HgAl2O4 [C2/m]
functional: r²SCAN
mean atomic volume: 10.9 A^3/atom

ε-Cu3Sb [Pmmn]
functional: r²SCAN
mean atomic volume: 14.6 A^3/atom

UFeGa [No. 189]
functional: r²SCAN
mean atomic volume: 17.1 A^3/atom

Li₅Co₃N₃ [No. 189]
functional: r²SCAN
mean atomic volume: 11.4 A^3/atom

W₂IrB₂ [No. 58]
functional: r²SCAN
mean atomic volume: 11.2 A^3/atom

Fe₂CoNi [No. 225]
functional: GGA-PBE
mean atomic volume: 11.6 A^3/atom

ReRu₃Pt₂ [No. 189]
functional: GGA-PBE
mean atomic volume: 14.5 A^3/atom

Pd₄Au₅Sn₃ [No. 123], spin-unpolarized
functional: r²SCAN
mean atomic volume: 17.5 A^3/atom

Be₂NbN₃ [No. 169]
functional: r²SCAN
mean atomic volume: 9.6 A^3/atom

tetragonal barium dioxide [No. 139], spin-unpolarized
functional: r²SCAN
mean atomic volume: 16.6 A^3/atom
experimental value: BaO2 (I4/mmm): volume 16.52 Å³/atom (diffraction)

FeRhSb [No. 216]
functional: r²SCAN
mean atomic volume: 18.4 A^3/atom

YbMgGa [No. 189]
functional: r²SCAN
mean atomic volume: 22.9 A^3/atom

La₃Se₄ [No. 220]
functional: r²SCAN
mean atomic volume: 26.9 A^3/atom
experimental value: volume 26.45 Å³/atom (diffraction)

Si₂O₃(OH)₂·2H₂O [No. 9]
functional: r²SCAN+rVV10
mean atomic volume: 12.0 A^3/atom

AuIn₂ [No. 139]
functional: r²SCAN
mean atomic volume: 25.1 A^3/atom
experimental value: AuIn2 (Fm-3m): volume 22.91 Å³/atom (diffraction)

CsYMgTe3 [Cmcm]
functional: r²SCAN+rVV10
mean atomic volume: 37.1 A^3/atom